At the r²SCAN level, SrAu5Cd in I-4m2 (no spin) shows an average volume per atom of 20.6 A^3/atom. At the r²SCAN level, cubic WAl in Pm$\bar{3}$m, cubic shows an average volume per atom of 15.1 A^3/atom. At the r²SCAN level, hexagonal Sc$_{6}$CoSb$_{2}$ in P$\bar{6}$2m, hexagonal shows an average volume per atom of 21.9 A^3/atom. According to r²SCAN+rVV10, ScNbTc in P4/nmm has an average volume per atom of 18.2 A^3/atom. According to r²SCAN, cubic Sc$_{3}$AlO in Pm$\bar{3}$m, cubic has an average volume per atom of 16.7 A^3/atom. According to r²SCAN, tetragonal Ti$_{3}$Pd$_{4}$ in I4/mmm, tetragonal has an average volume per atom of 15.5 A^3/atom. According to r²SCAN, rhombohedral Sr$_{3}$Sc(BO$_{3}$)$_{3}$ in R$\bar{3}$, rhombohedral has an average volume per atom of 12.2 A^3/atom. Experimentally, it has a volume of 12.20 Å³/atom (diffraction). According to r²SCAN+rVV10, orthorhombic Ho$_{3}$Ga$_{4}$ in Immm, orthorhombic has an average volume per atom of 21.8 A^3/atom. At the r²SCAN level, CsTbSe4 in P4/nbm shows an average volume per atom of 29.9 A^3/atom. At the r²SCAN+rVV10 level, TlCu2Se2 in I4/mmm shows an average volume per atom of 20.7 A^3/atom. According to HSE06, tetragonal Lu$_{2}$TeO$_{6}$ (lutetium tellurate) in P4$_{2}$/mnm, tetragonal has an average volume per atom of 13.1 A^3/atom. According to r²SCAN+rVV10, hexagonal Sr$_{6}$GaN$_{5}$ in P6$_{3}$/mcm, hexagonal has an average volume per atom of 20.6 A^3/atom. As measured, it has a volume of 20.85 Å³/atom (173 K, diffraction). At the r²SCAN level, orthorhombic Nb$_{4}$AlC$_{2}$ in Cmcm, orthorhombic shows an average volume per atom of 14.0 A^3/atom. According to r²SCAN, orthorhombic NaScCl$_{4}$ in Pbcn, orthorhombic has an average volume per atom of 25.4 A^3/atom. In experiments on NaScCl4 (Pbcn), the volume is 25.52 Å³/atom (diffraction). At the r²SCAN+rVV10 level, Rb2Sb4S7 in P-1 shows an average volume per atom of 30.3 A^3/atom. Measurements on Rb2Sb4S7 (P21/c) find a volume of 28.39 Å³/atom (diffraction). According to HSE06, tetragonal YZnPO in P4/nmm, tetragonal has an average volume per atom of 16.4 A^3/atom. At the r²SCAN+rVV10 level, Hg2SeS in P3m1 shows an average volume per atom of 27.3 A^3/atom. At the r²SCAN+rVV10 level, tetragonal Hg$_{2}$GeSiSb$_{4}$ in I$\bar{4}$, tetragonal shows an average volume per atom of 30.5 A^3/atom. At the r²SCAN level, KZnP in P63/mmc shows an average volume per atom of 24.1 A^3/atom. Experiment gives KZnP (P63/mmc) a volume of 24.48 Å³/atom (diffraction). At the r²SCAN level, La3Ni2B2N3 in I4/mmm shows an average volume per atom of 14.1 A^3/atom. In the lab, it shows a volume of 14.30 Å³/atom (diffraction). At the r²SCAN level, LaRhO3 in Pnma (no spin) shows an average volume per atom of 12.5 A^3/atom. Experimentally, LaRhO3 (Pnma) has a volume of 12.43 Å³/atom (294 K, diffraction). According to r²SCAN, monoclinic GaAlTe$_{3}$ in Cc, monoclinic has an average volume per atom of 32.3 A^3/atom. According to rev-vdW-DF2, α-cesium bifluoride in I4/mcm, tetragonal has an average volume per atom of 18.3 A^3/atom. At the r²SCAN level, orthorhombic Tb$_{4}$Ni$_{3}$Rh in Pmm2, orthorhombic shows an average volume per atom of 20.2 A^3/atom.